Au2MnGeS4 (space group I-42m) by MACE-MPA-0 (machine-learned potential) (remark: without LO-TO splitting) → highest-frequency Γ mode without LO–TO splitting 294 1/cm
LuScO3 (space group R3m) by GGA-PBEsol (remark: without LO-TO splitting) → highest-frequency Γ mode without LO–TO splitting 624 1/cm
Li2SbNbO6 (space group R-3), +1.5% uniaxial strain along [0001], other dimensions held by GGA-PBEsol (remark: without LO-TO splitting) → highest-frequency Γ mode without LO–TO splitting 818 1/cm
In2O3 (indium(III) oxide) (space group P-4m2), same cell size and shape as Gd2O3 by GGA-PBEsol (remark: without LO-TO splitting) → highest-frequency Γ mode without LO–TO splitting 538 1/cm [measured: In2O3 (Ia-3): highest zone-centre phonon 636 cm⁻¹ (at 10 K, by Raman spectroscopy, on a single crystal)]
rock-salt yttrium antimonide by PET-OMat-S (machine-learned potential) (remark: without LO-TO splitting) → highest-frequency Γ mode without LO–TO splitting 152 1/cm
B2 CoGa (space group Pm-3m), -0.8% axial strain in the [111] direction by GGA-PBE (remark: without LO-TO splitting) → highest-frequency Γ mode without LO–TO splitting 240 1/cm
B2 nickel monoaluminide (space group Pm-3m), +2% axial strain in the [111] direction by r²SCAN (remark: without LO-TO splitting) → highest-frequency Γ mode without LO–TO splitting 315 1/cm
GaSb (gallium antimonide) (space group I-4m2), -0.75% axial strain in the [110] direction by GGA-PBEsol (remark: without LO-TO splitting) → highest-frequency Γ mode without LO–TO splitting 151 1/cm [measured: unstrained GaSb (zinc blende, F-43m): highest zone-centre phonon 225.6 cm⁻¹ (Raman scattering)]